CsGaTe2 (C2/c), -2% equibiaxial strain in (010) / PBEsol / V/N 38 Å^3/atom [measured: unstrained CsGaTe2 (C2/c): volume 38.40 Å³/atom (diffraction)]
trigonal elemental selenium / LDA (remark: doubtful: it relaxed to a cell whose proportions differ from the given one's by over 8%) / V/N 24 Å^3/atom [measured: volume 26.10 Å³/atom (diffraction)]
ScSbSe2Te (R3m) / PBE+D3(BJ) / V/N 27 Å^3/atom
wurtzite zinc monoxide, -1.5% equibiaxial strain in (0001) / PBEsol / V/N 12 Å^3/atom [measured: unstrained ZnO (P63mc): volume 11.90 Å³/atom (293 K, diffraction)]
Ag2CuSn (Pmm2), +1% uniaxial strain along [010] / SevenNet-l3i5 (machine-learned potential) / V/N 18 Å^3/atom
AgCu2Sn (R3m), under 4 GPa / PET-MAD-S 1.6 (machine-learned potential) / V/N 15 Å^3/atom
IrMoO5 (Amm2), -1.6% equibiaxial strain in (001) / PBEsol / V/N 13 Å^3/atom
ordered Zr0.5Hf0.5Si0.5Ge0.5 (Pmmm) / r²SCAN / V/N 18 Å^3/atom
Ta3VO10 (Pm), at 3 GPa / LDA / V/N 13 Å^3/atom
Sr2HfSnO6 (Fm-3m), under 6 GPa / PET-MAD-S 1.6 (machine-learned potential) / V/N 13 Å^3/atom
PtFe (R-3m) / MEAM (force field) / V/N 14 Å^3/atom [measured: PtFe (P4/mmm): volume 13.80 Å³/atom (diffraction)]
Zn4ZrP2Sb2 (P4/mmm) / LDA / V/N 20 Å^3/atom
VWN2 (R-3m) / PBEsol (remark: doubtful) / V/N 9 Å^3/atom
Ba2ZrTiO6 (P4/mmm), +1% biaxial strain in the (110) plane / PET-MAD-S 1.6 (machine-learned potential) / V/N 14 Å^3/atom
C15 NbCr2 (Fd-3m) / PBE / V/N 14 Å^3/atom [measured: volume 14.13 Å³/atom (diffraction)]
TaSi3C2Ge2 (P3m1) / r²SCAN / V/N 16 Å^3/atom
SiZrO4 (P-4m2) / PBE / V/N 11 Å^3/atom [measured: SiZrO4 (I41/amd): volume 10.95 Å³/atom (diffraction)]
phosphorus(III) iodide (PI3) (R-3), under 8 GPa / CHGNet 0.3.0+D3(BJ) (machine-learned potential) / V/N 27 Å^3/atom
1T-SnSe2 (P-3m1), +1.5% uniaxial strain along [11-20] / PBE+D3(BJ) / V/N 26 Å^3/atom [measured: unstrained SnSe2 (P-3m1): volume 25.73 Å³/atom (diffraction)]
indium metal (In) (C2/m) / PET-OMAD-S (machine-learned potential) / V/N 26 Å^3/atom [measured: In (I4/mmm): volume 25.49 Å³/atom (diffraction)]
VCuI2F (C2/m) / PBEsol / V/N 22 Å^3/atom
TiZrC2 (P4/mmm) / rev-vdW-DF2 / V/N 12 Å^3/atom
Ag2ZnSiH8 (P3m1) / r²SCAN+D3(BJ) / V/N 14 Å^3/atom
ReMoO6 (P4/mmm), -1% equibiaxial strain in (001) / CHGNet 0.3.0 (machine-learned potential) / V/N 14 Å^3/atom